Calculated properties

According to r²SCAN, the (100) surface of ZnScGaTiO6 [P-1] has a ΔE_ads of H2O of -0.77 eV.
At the HSE06 level, MgAl2MoTe2S4 [No. 160] shows a theoretical energy gap of 1.3 eV.
At the an estimate of Ce³⁺'s light (r2SCAN+U ΔSCF and a learned potential's force constants, scaled to measurement) level, CaGeN2 [No. 122] shows an est. Ce(III) 5d-to-4f transition energy in emission of 2.71 eV.
According to r2SCAN+rVV10, Ca7Cd4Sb4Te5 [P-3m1] has a V/N of 30 A^3/atom.
At the r²SCAN level, a neutral Cd vacancy (V(Cd)) in Cd3Zn7Al4Se15 [No. 1] (Cd-rich conditions) shows a formation energy E_f of 0.6 eV.
According to HSE06, of the electrons alone, at long wavelengths, double perovskite Sr2CaWO6 [No. 14] has a n_max − n_min of 0.017 and a refractive index n of 1.941.
At the r²SCAN level, Mg4VO5 [No. 166] shows a total magnetic moment per atom of 0.0 Bohr magnetons per atom.
At the r2SCAN+rVV10 level, Hf2CO2 [P-3m1] shows a V/N of 12 A^3/atom.
According to r²SCAN, NaLi3Hf2N4 [No. 156] has a heat of formation of -1.2 eV/atom.
At the r²SCAN level, Ca3Ho3MnBi2 [No. 189] (remark: 4f moments left out) shows a largest site-resolved magnetic moment of 4.16 μB, a μ0M of 0.06 T, an abs((N_↑ − N_↓)/(N_↑ + N_↓)) at EF of 76 % and an energy gain of the FM state over the most stable alternative spin configuration of 79 meV per magnetic atom.
At the r²SCAN level, Sr3Ta4O12F2 [No. 166] shows a heat of formation of -3.4 eV/atom.
At the r²SCAN level, TaW2Co2NiB3 [No. 38] shows a heat of formation of -0.4 eV/atom.
According to r²SCAN, a neutral Co vacancy (V(Co)) in Fe2Co [No. 139] has an E_f(VX) for the most electronegative element X of 2.30 eV and a change in net magnetic moment per vacancy of -1.59 μB.
According to r²SCAN, a NaCu2Si2(102) slab [No. 139] has a specific surface energy of 0.8 J/m^2.
At the r²SCAN level, CsY6Au14 [No. 123] shows a bulk modulus B0 of 72 GPa.
At the r2SCAN+U level, Sr2ScV2O9 [No. 6] shows a heat of formation of -2.9 eV/atom.
According to DD-r2SCANH with spin-orbit coupling, zinc aluminate spinel has a theoretical energy gap of 7.8 eV.
According to r²SCAN, HfPt6Sn [No. 166] has a shear modulus of elasticity of 83 GPa and a modulus of elasticity of 222 GPa.
According to r2SCAN+rVV10, Sr3Bi4Sb2O18 [No. 150] has a theoretical energy gap of 2.1 eV.
At the r2SCAN+rVV10 level, TlGeCl3 [No. 7] shows a total magnetic moment per atom of 0.0 Bohr magnetons per atom.
At the r2SCAN+U level, the (10-11) surface of CuBe3AlO5 [P63mc] (remark: may be polar) shows a specific surface energy of 1.5 J/m^2.
According to r2SCAN+rVV10, C4H2B3N3 [R3m] has a total magnetic moment per atom of 0.0 Bohr magnetons per atom.
At the r²SCAN level, LiBaAgSnS4 [No. 82] shows a D_calc of 4.23 g cm⁻³, a signed distance to the hull of all other phases (positive above) of 3 meV/atom and an energy of cohesion of 3.88 eV/atom.
At the r²SCAN level, a ScInTe2(10-17) slab [No. 166] shows a specific surface energy of 0.3 J/m^2.
At the r²SCAN level, LaNiZn [C2/m] shows a heat of formation of -0.4 eV/atom.
At the an optimally tuned hybrid (PBE-based, with a spin-orbit correction) level, InAl3S4 [No. 194] shows a theoretical difference between the minimum direct gap and the fundamental gap with the optimally tuned hybrid functional of 0.00 eV.
In the lab, ThIr2 (Fd-3m) shows a formation enthalpy of -234 kJ/mol (high-temperature direct synthesis calorimetry). At the r²SCAN level, C15 ThIr2 shows a heat of formation of -0.9 eV/atom.
According to HSE06, KMg5InO7 [No. 10] has a theoretical energy gap of 4.7 eV.
According to r²SCAN, CsSr3Ni8Ge2As6 [No. 123] has a total magnetic moment per atom of 0.0 Bohr magnetons per atom.
At the r2SCAN+rVV10 level, NaMo3Si6N12 [No. 189] shows a bulk modulus B0 of 112 GPa.
According to r²SCAN, a HfZrN2IBr(001) slab [No. 11] has a specific surface energy of 0.0 J/m^2.
At the HSE06+D3 level, Zn9O8(OH)F [No. 6] shows a heat of formation of -1.6 eV/atom.